DFT results

antifluorite Mg2Ge [Fm-3m], (111) surface, 14.8 Å film by HSE06@PBE => computed lowest direct bandgap 1.250 eV [measured: bulk Mg2Ge (antifluorite, Fm-3m): smallest direct gap 1.64 eV (E0 transition at k = 0, tentative assignment, electroreflectance)]
MoWS4 [Pmma], two-dimensional crystal, 3-layer slab by PBE0@PBE => computed lowest direct bandgap 2.801 eV [measured: bulk MoWS4 (alloy, P63/mmc): smallest direct gap 1.92 eV (80 K, reflectance)]
ZnMgO2 [Cm], (010) face, 6.6 Å thin film by optB88-vdW => computed lowest direct bandgap 2.257 eV [measured: ZnMgO2 (alloy, P63mc): band gap 4.5 eV (film)]
Al2Si2O7, (001)-oriented slab, thickness ≈ 9 Å, indices referred to the ordered cell, Ga substituted for the outermost Al by PW91 => computed lowest direct bandgap 4.160 eV